Calculated properties

[PET-OMat-S (machine-learned potential)] ZrSiC₂ [P6₃mc, no. 186] (remark: without LO-TO splitting): highest optical phonon frequency at Γ = 809 1/cm
[PBEsol] LaYAl2O6 [R32], -2.4% biaxial strain in the (0001) plane (remark: without LO-TO splitting): highest optical phonon frequency at Γ = 804 1/cm
[PBE+D4] Al2SeS [P-6m2] (remark: without LO-TO splitting): highest optical phonon frequency at Γ = 483 1/cm
[PBE] Ge-I (remark: without LO-TO splitting): highest optical phonon frequency at Γ = 277 1/cm [experiment: highest zone-centre phonon = 300.6 cm⁻¹ (diamond, Raman)]
[MACE-MPA-0 (machine-learned potential)] MoN [P63mc] (remark: without LO-TO splitting): highest optical phonon frequency at Γ = 564 1/cm
[MACE-MPA-0+D3(BJ) (machine-learned potential)] Y₂InGaO₆ [P6̄m2, no. 187] (remark: without LO-TO splitting): highest optical phonon frequency at Γ = 700 1/cm
[PBE] HfSiO₄ [Cmmm, no. 65], (100) in-plane biaxial strain of +2.4% (remark: without LO-TO splitting): highest optical phonon frequency at Γ = 802 1/cm [experiment: unstrained HfSiO4 (I41/amd): highest zone-centre phonon = 1018 cm⁻¹ (Raman spectroscopy)]
[PET-MAD-S 1.6 (machine-learned potential)] HfW₄NbC₆ [P3m1, no. 156] (remark: without LO-TO splitting): highest optical phonon frequency at Γ = 677 1/cm
[optB88-vdW] D022 TaAl₃ [I4/mmm, no. 139] (remark: without LO-TO splitting): highest optical phonon frequency at Γ = 346 1/cm
[PBE] GeSnO₄ [Cmmm, no. 65] (remark: without LO-TO splitting): highest optical phonon frequency at Γ = 744 1/cm
[MACE-MPA-0+D3(BJ) (machine-learned potential)] HgZnS₂ [P3m1, no. 156] (remark: without LO-TO splitting): highest optical phonon frequency at Γ = 325 1/cm
[PBEsol] Co₂ZrSi₂ [I4/mmm, no. 139], -1.5% [110] uniaxial strain (remark: without LO-TO splitting): highest optical phonon frequency at Γ = 516 1/cm
[MACE-MPA-0 (machine-learned potential)] Mn₂Ni₃Zn [P4/mmm, no. 123] (remark: without LO-TO splitting): highest optical phonon frequency at Γ = 251 1/cm
[MACE-MPA-0 (machine-learned potential)] Ge3SSe2 [P-3m1] (remark: without LO-TO splitting): highest optical phonon frequency at Γ = 217 1/cm
[SevenNet-0 (machine-learned potential)] KCdBi [P4/nmm, no. 129], with the lattice vectors of KMgBi (remark: without LO-TO splitting): highest optical phonon frequency at Γ = 103 1/cm
[PBEsol] Al₆P₂AsSb₃ [Pmm2, no. 25] (remark: without LO-TO splitting): highest optical phonon frequency at Γ = 404 1/cm